DFT results

crystal & symmetry & system & method & remark & result & measured \\
\hline
palmierite-type Sr$_3$(PO$_4$)$_2$ & - & - & r2SCAN0 & - & C$_{33}$ 211 GPa; C$_{44}$ 50.2 GPa; C$_{66}$ 48.7 GPa & - \\
full-Heusler Co$_2$FeGe & - & - & r²SCAN & - & formation energy per atom -0.2 eV per atom & formation enthalpy -46.39 kJ/mol (powder, 298 K, high-temperature direct synthesis calorimetry) \\
cubic KTaO$_3$ & - & r²SCAN-relaxed geometry & r2SCAN with spin-orbit coupling, by independent particles and with the shift to HSE06's gap & - & electronic contribution to the dielectric constant 4.45 & electronic permittivity 4.592 \\
monoclinic SrMgF$_4$ & P2$_1$ & - & HSEsol & - & formation energy per atom -3.9 eV per atom & - \\
cubic Cr$_3$Si & Pm$\bar{3}$n & - & r²SCAN & - & lattice parameter a 4.506 Å & a = 4.56 Å (cubic) \\
rocksalt MnO & Fm$\bar{3}$m & - & PBE+D3 & D3 may have made this false & spin moment of manganese 4.06 μ_B & ordered moment 5 μB (for Mn, neutron diffraction) \\
NaCl-type TmTe & - & 4f states included as valence states & r2SCAN+rVV10 & - & lattice parameter a 6.207 Å & a = 6.33 Å (NaCl structure) \\
wurtzite AlN & P6$_3$mc & - & RPBE & the highest of several in any direction & ν$_{LO}$(Γ) 869 cm⁻¹ & zone-centre LO phonon 916 cm⁻¹ (single crystal, 298 K, E1, Raman spectroscopy) \\
CdCl2-type NiCl$_2$ & - & - & r2SCAN+rVV10 & in its own antiferromagnetic order & net magnetization 0.0 μ_B/atom & - \\
cubic CsSnCl$_3$ & - & lattice parameters and atomic positions from r2SCAN+rVV10 & evGW0 & - & calculated bandgap 2.0 eV & band gap 2.83 eV (cubic perovskite, powder, 300 K, UV-visible diffuse reflectance) \\
orthorhombic V$_2$C & - & - & revPBE+D3 & - & volume per atom 10 A^3/atom & volume 10.99 Å³/atom (diffraction) \\
rocksalt NiO & - & - & GGA-PBE & - & volume per atom 9 A^3/atom & volume 9.11 Å³/atom (diffraction) \\
PrFe4P12 & Im-3 & - & GGA-PBEsol & - & volume per atom 14 A^3/atom & volume 14.03 Å³/atom (diffraction) \\
orthorhombic Ba$_2$YCu$_3$O$_7$ & Pmmm & - & GGA-PBE & - & lattice parameter a 3.827 Å; unit-cell parameter b 3.920 Å; lattice parameter c 11.793 Å & a = 3.821, b = 3.885, c = 11.676 Å (diffraction, on the paper's own axes) \\
monoclinic Na$_2$CdGe$_2$Se$_6$ & Cc & - & HSEsol & - & formation energy per atom -0.7 eV per atom & - \\
α-KHF2 & I4/mcm & - & vdW-DF3-opt2 & - & lattice parameter a 5.626 Å; lattice parameter c 6.707 Å & a = 5.681, c = 6.824 Å (tetragonal) \\